compound, symmetry, case, theory, V/N [Å^3/atom], experiment
Ga₃BP₄, R3m, -1% uniaxial strain parallel to [0001], DFT-PBEsol, 17.8, -
ferroelectric NaNO₂, -, at p = 10 GPa, PET-OMat-S (machine-learned potential), 10.9, "NaNO2 (Imm2) at ambient pressure: volume = 13.00 Å³/atom (30 K, diffraction)"